With r2SCAN, we obtain for Ir<sub>2</sub>LaO<sub>6</sub> (P-31m, No. 162) a volume of 13.6 Å³/atom.

Calculations on YBO<sub>3</sub> (R-3c, No. 167) with HSE06 yield a volume of 11.9 Å³/atom. Measurements on YBO3 (Cmcm) find a volume of 10.89 Å³/atom (diffraction).

Calculations on K2NiF4-type VSr<sub>2</sub>O<sub>4</sub> with r2SCAN yield a volume of 13.1 Å³/atom. As measured, it has a volume of 13.22 Å³/atom (diffraction).

With r2SCAN, we obtain for GaVTiN (P-3m1, No. 164) a volume of 12.2 Å³/atom.

With r2SCAN, we obtain for cubic antiperovskite Li<sub>3</sub>SeF a volume of 12.4 Å³/atom.

With r2SCAN, we obtain for MnN (F-43m) a volume of 11.0 Å³/atom.

With r2SCAN, we obtain for Co<sub>5</sub>Mn<sub>2</sub>SiB<sub>2</sub> (P4/mbm, No. 127) a volume of 9.8 Å³/atom.

Calculations on GaLa<sub>3</sub>I<sub>3</sub> (I4<sub>1</sub>32, No. 214) with r2SCAN+rVV10 yield a volume of 36.7 Å³/atom. In the lab, it shows a volume of 36.29 Å³/atom (293 K, diffraction).

With r2SCAN+U, we obtain for Cu5V2O10 (P21/c) a volume of 11.7 Å³/atom. In the lab, it shows a volume of 11.50 Å³/atom (diffraction).

With r2SCAN, we obtain for CsN2 (Immm) a volume of 25.8 Å³/atom.

With r2SCAN, we obtain for Hf₆TcFe₅ (Immm, No. 71) a volume of 15.6 Å³/atom.

With r2SCAN+U+rVV10, we obtain for SnTi<sub>3</sub>O<sub>8</sub> (P2, No. 3) a volume of 10.6 Å³/atom.

Calculations on Ga<sub>4</sub>Mn<sub>3</sub> (C2/m, No. 12) with r2SCAN yield a volume of 15.5 Å³/atom.

Calculations on Bi<sub>2</sub>TeS<sub>2</sub> (R-3m, No. 166) with r2SCAN+rVV10 yield a volume of 28.9 Å³/atom.

Calculations on SnPbSe<sub>2</sub> (R-3m, No. 166) with r2SCAN yield a volume of 28.4 Å³/atom.

With r2SCAN, we obtain for ZnZrN2 (R-3m) a volume of 11.3 Å³/atom.